According to hybrid DFT (HSE06), V4CrFe3 (C2) has a calculated band gap of 0.00 eV.
According to PBEsol0, tetragonal lanthanum orthotantalate (I4₁/amd, No. 141) has a calculated band gap of 6.70 eV.
At the vdW-DF-cx level, tetragonal Be₂SeTe (I4̄2d, No. 122) (+2.25% biaxial (100) strain at constant perpendicular cell length) shows a calculated band gap of 2.16 eV.
In the lab, GaAl2N3 (alloy, P63mc) shows a band gap of 4.87 eV (film, optical transmittance and reflectance). At the B3PW91 level, trigonal gallium aluminum nitride GaAl₂N₃ (P3̄m1, No. 164) (pressure: 8 GPa) shows a calculated band gap of 4.88 eV.
Experiment gives unstrained SrHfO3 (cubic perovskite, Pm-3m) a band gap of 6.1 eV. At the hybrid DFT (HSE06) level, tetragonal strontium hafnium oxide (I4/mcm, No. 140) (+4.5% biaxial (100) strain at constant perpendicular cell length) shows a calculated band gap of 5.18 eV.
At the DD-r2SCANH level, rhombohedral cadmium mercury zinc sulfide CdHgZn₂S₄ (R3m, No. 160) ([112̄0] axis strained uniaxially by -3%) shows a calculated band gap of 1.90 eV.
According to DFT (PBEsol), trigonal Ga₄NP₂Sb (P3m1, No. 156) ([11̄00] axis strained uniaxially by -1%) has a calculated band gap of 0.00 eV.
According to hybrid DFT (HSE06), orthorhombic magnesium cadmium oxide Mg₅CdO₆ (Amm2, No. 38) has a calculated band gap of 3.01 eV.